Computed values

In2NI [P-6m2]; r²SCAN+rVV10; density 5.500 g/cm³; mean distance to the nearest neighbour 2.574 Å; lattice constant a 3.666 Å; lattice constant c 19.22 Å; mean distance from the In site to its first shell of neighbours 2.345 Å
Cu5Co3 [Im-3m]; MACE-MPA-0 (machine-learned potential); lowest optical phonon at the zone centre (negative if imaginary) -104.0 cm⁻¹
Mg2InPO2 [I4/mmm]; PBEsol; formation energy -1.6 eV/atom
YScIn2N4 [Pmm2]; GW (G0W0 from PBE); calculated band gap 2.0 eV
Cs3Sb2I9 [P-3m1]; LDA; calculated band gap 1.5 eV [experiment: band gap = 2.05 eV (layered perovskite)]
hexagonal LiI; r2SCAN; volume 33 Å³/atom [experiment: LiI (Fm-3m): volume = 27.00 Å³/atom (diffraction)]
BaSrZnAs2 [P3m1]; PBEsol; formation energy -0.8 eV/atom
SbGaSe2Te, sheet, -0.5% biaxial strain in its plane; r2SCAN (remark: doubtful: it includes the strain energy of another functional's geometry); energy relative to the unstrained cell 2.402 meV/atom
FeV2O6 [C2/m]; PBEsol; volume 13 Å³/atom
LuFe3B4O12 [R32]; PBE+U; volume 10 Å³/atom
elpasolite Cs2KInF6; PBE; volume 21 Å³/atom
Mg5S2Se2Te [R3m]; PET-OMat-S (machine-learned potential); lowest optical phonon at the zone centre (negative if imaginary) 31.84 cm⁻¹
HfZr2Nb2N5 [R3m]; PBEsol; volume 11 Å³/atom
InScAlN3 [P3m1], on the lattice of InGaAlN3; PBE; electron effective mass 0.30 m_e
InAlGaSb3 [Cm]; PET-MAD-S 1.6 (machine-learned potential); shear modulus (Hill average) 25.46 GPa; Young's modulus (Hill average) 64.67 GPa; Poisson's ratio (Hill average) 0.270; Vickers hardness (empirical estimate) 3.845 GPa; longitudinal speed of sound in a polycrystal 3.967 km/s; transverse speed of sound in a polycrystal 2.227 km/s
In4PAsSb2 [R3m], +1% biaxial strain in the (0001) plane; PBE; energy relative to the unstrained cell 1.741 meV/atom; mean in-plane stress, positive in tension 0.838 GPa